First-principles data

Au2AsPSe8 (C2, monoclinic) by AM05 -> formation enthalpy 0.1 eV atom⁻¹
PbHfO3 (R3m, rhombohedral) by PET-OMat-S (machine-learned potential) -> volume per atom 15 Å3/atom; vs measured: PbHfO3 (Pbam): volume = 13.97 Å³/atom (diffraction)
SnSi3 (R3m, rhombohedral) by evGW@r2SCAN -> computed min. direct gap 1.076 eV
Si3C (Pmn21), -1% biaxial strain in the (100) plane by hybrid DFT (HSE06) -> computed E_gap 0.0 eV
Sn3Ge5 (P-4m2, tetragonal) by DFT (r2SCAN) -> computed E_gap 0.0 eV
Sr2AlTaO6 (I4/m, tetragonal) by PET-MAD-S 1.6 (machine-learned potential) -> Hill-averaged shear modulus G_H 117.2 GPa, aggregate Young's modulus Y (VRH) 287.8 GPa, C11 338.4 GPa, C12 83.80 GPa, C13 107.1 GPa, C33 314.4 GPa
Pd3Au (I4/mmm, tetragonal), (100) plane strained biaxially by -1.5% by PET-OMat-S (machine-learned potential) -> volume per atom 16 Å3/atom
YInSTe (R3m, rhombohedral) by PET-MAD-S 1.6 (machine-learned potential) -> volume per atom 30 Å3/atom
L12 TiPd3 (Pm-3m, cubic), (111) plane strained biaxially by -0.75% by OFR2 -> mean Fermi speed 2.275 10⁵ m/s, strain energy 2.279 meV/atom, half-trace of the in-plane stress tensor (compression negative) -3.239 GPa
Sc2Se2Te (Immm, orthorhombic) by DFT-LDA -> Debye characteristic temperature from elastic data 294.4 K
InGaAl2N4 (P-42m) by SCAN0 -> computed min. direct gap 4.096 eV
Fe2CuAl3 (P4/mmm, tetragonal), uniaxial [110] strain of -1.5% by TM -> near-Fermi-level density of states (DOS, window half-width ≈ 0.2 eV) 0.764 states/eV per atom, near-E_F spin polarization -19.20 %, maximum local spin moment 0.123 μB
VSe2 (P63/mmc), on the lattice of VS2 by DFT-LDA -> near-Fermi-level density of states (DOS, window half-width ≈ 0.2 eV) 0.946 states/eV per atom, maximum local spin moment 0.000 μB
Sc2Zn3Al (Cm) by DFT (PBEsol) -> near-Fermi-level density of states (DOS, window half-width ≈ 0.2 eV) 0.731 states/eV per atom, Hill-averaged shear modulus G_H 49.94 GPa, aggregate Young's modulus Y (VRH) 125.5 GPa, direction-averaged Drude plasma frequency 4.156 eV, orientationally averaged ρλ figure of merit 11.96 10⁻¹⁶ Ω m², ν_H 0.257
Ba3CdN2O (P4/mmm, tetragonal), lattice parameters set to Ba3CoN2O values by DFT (r2SCAN) -> avg. NN distance r_NN 2.310 angstrom, mean Cd-site bond distance (CN = 2) 2.012 angstrom
Ga4NP2Sb (R3m, rhombohedral) by SevenNet-l3i5 (machine-learned potential) -> compression modulus 69 GPa
TaNb5S6 (P-31m, trigonal), (0001) plane strained biaxially by +2% by TM -> near-Fermi-level density of states (DOS, window half-width ≈ 0.4 eV) 0.617 states/eV per atom, half-trace of the in-plane stress tensor (compression negative) 5.628 GPa
In4N3Sb (P3m1, trigonal) by HSEsol+SOC -> computed E_gap 0.0 eV
Ga2O3 (R-3, rhombohedral) by DFT (r2SCAN) -> C33 257.5 GPa, C44 69.13 GPa, ν_H 0.284, polycrystalline longitudinal sound velocity 7.144 km s⁻¹, transverse elastic wave velocity in the polycrystal 3.922 km s⁻¹, Debye characteristic temperature from elastic data 600.6 K; vs measured: Ga2O3 (C2/m): Poisson's ratio = 0.31 (single crystal, resonant ultrasound spectroscopy), Debye temperature = 562 K (single crystal, from elastic constants measured by resonant ultrasound spectroscopy)
Li2PtH4 (I4/mmm, tetragonal) by DFT-LDA -> volume per atom 9 Å3/atom
BaSn2S3 (I4/mmm) by AM05 -> volume per atom 27 Å3/atom; vs measured: BaSn2S3 (P21/m): volume = 26.70 Å³/atom (diffraction)
AgAuCdSiS4 (I-4, tetragonal) by Hartree-Fock -> computed E_gap 7.9 eV
Mg3Y2Sc (P4/mmm) by DFT (PBEsol) -> near-Fermi-level density of states (DOS, window half-width ≈ 0.2 eV) 1.290 states/eV per atom, Hill-averaged shear modulus G_H 22.47 GPa, aggregate Young's modulus Y (VRH) 57.90 GPa, C11 56.21 GPa, C12 40.11 GPa, C13 40.44 GPa
Zr4Te7Se (P3m1) by rVV10 -> near-Fermi-level density of states (DOS, window half-width ≈ 0.4 eV) 0.311 states/eV per atom, Hill-averaged shear modulus G_H 19.15 GPa, aggregate Young's modulus Y (VRH) 47.28 GPa, frequency of the highest optical mode at Γ in the computed cell 212.1 cm⁻¹, enthalpy of mixing ΔH_mix from the P-3m1 end members ZrTe2 and ZrSe2 4.371 meV/atom, ν_H 0.234
Sr2Cu2In (Immm, orthorhombic) by DFT (r2SCAN) -> ρ(300 K) 30 μΩ cm
GaSeS (Pmna) by PET-MAD-S 1.6 (machine-learned potential) -> compression modulus 30 GPa
Mg2CdHgTe4 (Pm, monoclinic) by PBEsol+D3(BJ) -> formation enthalpy -0.4 eV atom⁻¹
HfRh2Co (P4/mmm) by MACE-MPA-0 (machine-learned potential) -> C44 113.6 GPa, ν_H 0.309, polycrystalline longitudinal sound velocity 4.856 km s⁻¹, transverse elastic wave velocity in the polycrystal 2.555 km s⁻¹, Debye characteristic temperature from elastic data 346.9 K
LaZrNi2Ge2 (P-3m1, trigonal) by hybrid DFT (HSE06) -> near-Fermi-level density of states (DOS, window half-width ≈ 0.2 eV) 0.350 states/eV per atom
Rb2MgCdF6 (Fm-3m, cubic) by SevenNet-l3i5 (machine-learned potential) (remark: without LO-TO splitting) -> maximum zone-center phonon frequency (no LO-TO splitting) 471 cm⁻¹
Sn2Hg4Se5Te (P3m1) by DFT-LDA -> near-Fermi-level density of states (DOS, window half-width ≈ 0.4 eV) 0.182 states/eV per atom
BiSb3SeTe5 (Cm, monoclinic) by SevenNet-0+D3(BJ) (machine-learned potential) -> compression modulus 41 GPa